DFT results

[r2SCAN] orthorhombic CsPt₅SnTe₂ (Cmmm): ρ_calc = 11.44 g/cm3, energy above the convex hull of competing phases = 66 meV atom⁻¹, cohesive energy per atom = 4.58 eV/atom, electronic density of states at the Fermi level N(EF) = 0.28 per eV per atom
[r2SCAN+U] rock-salt manganese(II) oxide (Fm3̄m): volume = 11 A^3/atom; vs experimental value: volume 10.98 Å³/atom (diffraction)
[r2SCAN+rVV10] orthorhombic In₂N₄SnZn (Pmn2₁): calculated bandgap energy = 0.3 eV
[r2SCAN] tetragonal Cu₂Pd₂Y₅ (I4/mmm): volume = 22 A^3/atom
[r2SCAN+U] cubic CrCuF₆K₂ (Fm3̄m): volume = 14 A^3/atom
[HSEsol] tetragonal CaP₂Si (I4̄2d): volume = 21 A^3/atom
[rev-vdW-DF2] trigonal Cl₂Ge₂I₂PtTe₂ (P3̄m1): formation energy = -0.5 eV/atom
[r2SCAN+rVV10] BiAsO3 (P21/c): ρ_calc = 7.38 g/cm3, energy above the convex hull of competing phases = -42 meV atom⁻¹, cohesive energy per atom = 4.23 eV/atom
[r2SCAN] hexagonal InPt₂Sb (P6̄m2): formation energy = -0.6 eV/atom
[r2SCAN+rVV10] NiZnAs (F-43m): formation energy = -0.3 eV/atom
[HSE06+D3] rhombohedral scandium aluminate (ScAlO₃) (R3̄): volume = 10 A^3/atom; vs experimental value: ScAlO3 (Pnma): volume 9.30 Å³/atom (diffraction)
[r2SCAN] monoclinic As₄Co₂FeGe₂ (P2₁/c): formation energy = -0.1 eV/atom
[r2SCAN+rVV10] monoclinic O₁₂ReTe₂V (P2₁): calculated bandgap energy = 2.0 eV
[r2SCAN] DyPaO4 (I41/amd): volume = 13 A^3/atom
[r2SCAN] orthorhombic GeScTa(102) (Pnma): γ_surf = 1.9 J m⁻²
[HSE06] MgBe2Al2N4 (P-3m1): HSE06 Fermi surface complexity factor for electrons = 6.1, effective mass m* of electrons along the axis of smallest mass from the HSE06 hybrid functional = 0.51 m_e, effective mass m* of electrons along the axis of largest mass from the HSE06 hybrid functional = 0.66 m_e, minimum vertical separation between the two lowest conduction bands near the CBM (HSE06) = 0.21 eV, assured HSE06 conduction-band complexity factor = 1.5, assured electron density-of-states effective mass (HSE06) = 0.59 m_e